1. rhombohedral ordered Hf₀.₂Zr₀.₄Ti₀.₄N in #160: PW91 density of states within about 0.4 eV of the Fermi level 0.357 states/eV per atom
2. tetragonal O₄ScTa in #109, W_Ta, 1-in-6 replacement: PBE net spin moment of the cell 1 μB, largest spin moment on one atom 0.334 μB
3. Al6SiGe in P-6m2: PBE density 3.268 g/cm³, mean distance to the nearest neighbour 2.831 Å, lattice constant a 5.693 Å, lattice constant c 4.754 Å, mean distance from Ge to its 12 nearest neighbours 2.870 Å, mean distance from Si to its 12 nearest neighbours 2.863 Å
4. monoclinic Ge₂O₆Sn in #5: PBEsol0 (remark: doubtful: it includes the strain energy of another functional's geometry) energy of mixing from GeO2 and SnO2 in the P3221 structure -9.516 meV/atom
5. tetragonal Al₈CuNiZn₂ in #89: PBE density of states within about 0.4 eV of the Fermi level 0.304 states/eV per atom
6. monoclinic AlCu₃In₂O₆ in #12: PBE (remark: doubtful: it includes the strain energy of another functional's geometry) energy of mixing from CuInO2 and CuAlO2 in the R-3m structure 30.16 meV/atom
7. (111) cubic Al₂Pd surface in #225, 10.3 Å thick film: PBE mean distance to the nearest neighbour 2.530 Å, distance between the film's outermost nuclei 7.996 Å, shortest distance between two atoms 2.500 Å
8. (100) orthorhombic Mo₂Nb surface in #69, 6.3 Å thick film: PBEsol density of states within about 0.2 eV of the Fermi level 1.366 states/eV per atom
9. tetragonal O₂PbSn in #129: rev-vdW-DF2 lattice constant a 3.928 Å, lattice constant c 10.01 Å, density 7.696 g/cm³, mean distance to the nearest neighbour 2.279 Å, mean spacing of the layers 5.005 Å
10. CsLiBrCl in P4/nmm: revPBE+D3(BJ) shear modulus (Hill average) 7.50 GPa, Young's modulus (Hill average) 19.46 GPa, elastic constant C11 26.03 GPa, elastic constant C12 20.65 GPa, elastic constant C13 4.29 GPa, elastic constant C33 33.82 GPa
11. ZnBi2SnO6 in R3, As substituting for Bi (site 2 of 2), 1 in 8: HSE06@PBE computed widest gap near the Fermi level 4.349 eV, computed gap between filled and empty levels 4.349 eV
12. (100) tetragonal ordered Sn₀.₅Ge₀.₅O₂ surface in #113, 9.2 Å thick film: SevenNet-0+D3(BJ) (machine-learned potential) surface energy 1.2 J/m2
13. InAl2P3 in P3m1, sheet, 2 layers: PBEsol (remark: doubtful) work function 5.7 eV
14. LaBC in I4mm, (100) surface, 8.0 Å film: PBEsol surface energy 0.5 J/m2
15. trigonal N₂SiZn in #156: MACE-MPA-0 (machine-learned potential) elastic constant C44 63.25 GPa
16. orthorhombic B₄Mo in #71: r2SCAN density of states within about 0.2 eV of the Fermi level 0.076 states/eV per atom, shear modulus (Hill average) 254.2 GPa, Young's modulus (Hill average) 588.9 GPa
17. NiAs-type CrSb in #194: r2SCAN+rVV10 density of states within about 0.2 eV of the Fermi level 0.403 states/eV per atom, mean Fermi velocity 5.461 10⁵ m/s, spin polarisation near the Fermi level 51.40 %, largest spin moment on one atom 3.210 μB; vs observed: ordered moment = 2.7 μB (for Cr, 298 K, neutron diffraction)
18. (010) monoclinic ordered Hf₀.₅Zr₀.₅O₂ surface in #7, 15.7 Å thick film: HSE06@PBE electron affinity 2.8 eV
19. NbS2, neutral S vacancy in a sheet, 36-atom cell: PW91 density of states within about 0.4 eV of the Fermi level 0.571 states/eV per atom
20. TaMoS4 in P-6m2: PBE+D3(BJ) bulk modulus 60 GPa
21. Zn5Se4Te in R3m, (11-20) surface, 4.0 Å film: SCAN ionization energy 5.8 eV
22. cubic InNi₂Ti in #225, Hf_Ti, 25% Hf substitution: PBEsol density of states within about 0.4 eV of the Fermi level 0.748 states/eV per atom
23. rhombohedral GeSb₂Se₂Te₂ in #160, sheet, 2-layer slab: rev-vdW-DF2 (remark: doubtful) ionization energy 4.9 eV
24. rocksalt BaS in #225: PET-MAD-S 1.6 (machine-learned potential) energy of formation -2.5 eV/atom; vs observed: formation enthalpy = -460 kJ/mol, or -2.384 eV/atom (298 K)
25. 4H-Se₂Sn, sheet, 1-layer-thick film: r2SCAN+D3(BJ) computed smallest direct gap 1.409 eV; vs observed: bulk Se2Sn (CdI2 type (C6), P-3m1): smallest direct gap = 1.62 eV (direct transition, optical absorption)
26. monoclinic ordered Sn₀.₇₅Si₀.₂₅O₂ in #12, V_Sn (q = 0) (site 1 of 2), 36-site supercell: PBEsol computed widest gap near the Fermi level 0.675 eV, computed gap between filled and empty levels 0.023 eV
27. SnGeS2TeSe, sheet: PBEsol density of states within about 0.4 eV of the Fermi level 0.302 states/eV per atom
28. GaN, (110) film, t ≈ 11 Å, outermost Ga atoms replaced with Al: PBE+D4 electron affinity 3.8 eV
29. (110) zincblende ClCu surface, 5.6 Å thick film: HSE06 computed smallest direct gap 3.205 eV; vs observed: bulk ClCu (F-43m): band gap = 3.3 eV (at the zone centre)
30. Te4TiGeO12 in P-1: revPBE computed band gap 3.1 eV
31. orthorhombic GeSe, sheet, 3-layer slab: LAK ionization energy 4.6 eV; vs observed: GeSe (orthorhombic (GeS-type, Pnma)): ionisation energy = 5.47 eV (photoemission)
32. (001) monoclinic Li₃Mg₂ surface in #12, 8.9 Å thick film: PBE work function 3.1 eV